First-principles data

DFT-r2SCAN gives the (10-10) surface of layered LiMoO2 (R-3m) (5.6 Å film) a mean density of states in a window of roughly ±0.2 eV centred on EF of 0.293 states/eV per atom.

r2SCAN+rVV10 predicts that AgRbO₂ (Cmcm, #63) (remark: doubtful: it relaxed to a cell whose proportions differ from the given one's by over 8%) has a calculated energy gap of 1.44 eV.

DFT-HSE06 predicts that the (010) surface of W4Mo2C3 (Cm) (18.0 Å film) has an electron work function of 4.59 eV.

HISS+SOC predicts that Y6ScAlN8 (P2/m) has a calculated max. energy gap near EF of 1.672 eV and a calculated E_LUMO − E_HOMO of 1.672 eV.

DFT-PBEsol predicts that the (101) surface of Pt2Ni5 (I4/mmm) (7.9 Å film) has a calculated energy gap of 0.00 eV.

DFT-r2SCAN gives CoFeTa₄(100) surface (I422, #97) (6.0 Å thick layer) an electron work function of 3.43 eV.

SG4 predicts that GaHg₂CsSe₄(001) surface (I222, #23) (13.7 Å thick layer) has an EA of 3.77 eV.

DFT-r2SCAN gives the neutral H interstitial in Mn₆CN₂ (P3̄1m, #162) (calculated in a cell of 27 atoms) a maximum displacement of a host atom from its unrelaxed position of 0.066 Å.

DFT-HSE06 predicts that Sn-site In in orthorhombic strontium stannate (Pnma, #62) (doped with 12.5% indium) has a calculated max. energy gap near EF of 3.598 eV and a calculated E_LUMO − E_HOMO of 0.000 eV. When undoped SrSnO3 (Pnma) is measured, the optical gap is 4.1 eV (roughly, an indirect gap, at an unstated temperature).

DFT-PBEsol predicts that VTiO₄(110) surface (Pmma, #51) (4.0 Å thick layer) has a mean density of states in a window of roughly ±0.2 eV centred on EF of 0.301 states/eV per atom, a near-EF spin polarization of 63.58 % and a largest local spin magnetic moment μ_spin of 0.734 μ_B.

DFT-HSE06 predicts that a neutral missing Zn atom (site 1 of 2) in SnZn₂As₃ (Cc, #9) (36 atoms per supercell, pure elements as reference) (remark: doubtful: it includes the strain energy of another functional's geometry) has a ΔEf of -0.08 eV.

DFT (LDA) predicts that a neutral missing Te atom (site 3 of 5) in Cd₄Mg₂SeTe₅ (Pmm2, #25) (24 atoms per supercell, pure elements as reference) (remark: doubtful: it includes the strain energy of another functional's geometry) has a ΔEf of 2.95 eV.

DFT-r2SCAN predicts that CsKH2Br4 (I422) has a shear modulus (VRH average) of 4.11 GPa, an E_VRH of 11.08 GPa, an enthalpy of mixing ΔH_mix from the I4/mcm end members KHBr₂ and CsHBr₂ of 15.88 meV atom⁻¹ and a Poisson's ratio (Hill) of 0.346.

r2SCAN+rVV10 predicts that Fe7GaN2 (Fm-3m) has a mean density of states in a window of roughly ±0.4 eV centred on EF of 0.676 states/eV per atom, a near-EF spin polarization of -69.04 % and a largest local spin magnetic moment μ_spin of 3.146 μ_B.

DFT-PBEsol gives O-site P (site 3 of 3) in AuAgBa₄O₆ (Cmcm, #63) (1 in every 12 substituted) a ΔE_sub of 4.28 eV.

SCAN predicts that a neutral Se-on-S antisite defect in a sheet of ZnPSeS₂ (30 atoms per supercell, pure elements as reference) (remark: doubtful: it includes the strain energy of another functional's geometry) has a ΔEf of 0.34 eV.

DFT-PBEsol gives Al₂NiPtCo₂ (P4mm, #99) an elastic stiffness constant C13 of 181.2 GPa, an elastic stiffness constant C33 of 245.4 GPa, an elastic stiffness constant C44 of 152.1 GPa, a largest local spin magnetic moment μ_spin of 1.230 μ_B, a Poisson's ratio (Hill) of 0.300 and a vL (polycrystal) of 5.766 km/s.

WC predicts that LaYMo2N6 (Pm) (remark: doubtful: it includes the strain energy of another functional's geometry) has an enthalpy of mixing ΔH_mix from the P21/m end members YMoN₃ and LaMoN₃ of 17.25 meV atom⁻¹.

DFT-HSE06 gives the (10-10) surface of Sc3Cu4Si2 (P-62m) (16.4 Å film) (remark: doubtful: it includes the strain energy of another functional's geometry) a γ_surf of 1.89 J m-2.

vdW-DF2 gives VZr₂Ta₃Hf₃ (R3, #146) a mean density of states in a window of roughly ±0.4 eV centred on EF of 1.287 states/eV per atom.

PBEsol+SOC predicts that Nb3MoCo8 (P3m1) has a mean density of states in a window of roughly ±0.4 eV centred on EF of 1.580 states/eV per atom, a largest local spin magnetic moment μ_spin of 1.150 μ_B and a maximum absolute site-resolved orbital moment m_orb of 0.051 μ_B.

DFT-r2SCAN predicts that Ta2W5MoN8 (P1) has a mean density of states in a window of roughly ±0.4 eV centred on EF of 0.436 states/eV per atom.

DFT-PBEsol predicts that the (010) surface of Li5NBr2 (Immm) (14.9 Å film) has an EA of 1.79 eV.

DFT-PBEsol predicts that Al₂Ga₂PAs₃ (Pmm2, #25) has a compression modulus of 74 GPa.

HISS predicts that iron(II) niobate(001) surface (C2/m, #12) (11.9 Å thick layer) has a calculated energy gap of 4.20 eV. In the lab, bulk FeNb2O6 (columbite, Pbcn) shows a band gap of 2.08 eV (Fe2+ to Nb5+ charge transfer).

LAK predicts that a sheet of TaSe2H (R3m) (1 layer) has an ionization energy of 6.40 eV.

r2SCAN+SOC gives a neutral Na-on-Ba antisite (site 1 of 2) in NaBa3Ru2O9 (P-3m1) (30-atom cell) a mean density of states in a window of roughly ±0.4 eV centred on EF of 0.596 states/eV per atom.

MS-B86bl predicts that In₈TeSeS₂ (Cm, #8) has a mean density of states in a window of roughly ±0.4 eV centred on EF of 0.288 states/eV per atom.

vdW-DF gives IrRuMnNb(110) surface (F4̄3m, #216) (8.7 Å thick layer) a net spin moment of 1.00 μ_B/atom.

DFT-r2SCAN gives GaInRh₂Zr₂ (Amm2, #38) a mean density of states in a window of roughly ±0.4 eV centred on EF of 0.670 states/eV per atom and an enthalpy of mixing ΔH_mix from the P6̄m2 end members ZrRhGa and ZrRhIn of 24.13 meV atom⁻¹.

mTASK gives a nanosheet of ordered ReS₀.₅Te₁.₅ (P1̄, #2) (1-layer slab) an ionization energy of 4.68 eV.

DFT-PBEsol gives KTcO3 (P21/m) (remark: doubtful) a directional harmonic mean hole mass ⟨1/mh*⟩⁻¹ of 6.567 mₑ.